How well do first-principles methods describe SrBr2 (P4/n)?

Volume. Calculations give 31.61 Å³/atom with r²SCAN+rVV10 and 32.56 Å³/atom with r2SCAN. Measurements give 32.08 Å³/atom (diffraction).

Density. Calculations give 4.33 g/cm³ with r²SCAN+rVV10 and 4.2 g/cm³ with r2SCAN. Experiment gives 4.216 g/cm³ (tetragonal, 298 K).

Cohesive energy. Calculations give 4.06 eV/atom with r²SCAN+rVV10 and 3.91 eV/atom with r2SCAN. In the lab it is 263.6 kcal/mol, or 3.81 eV per atom.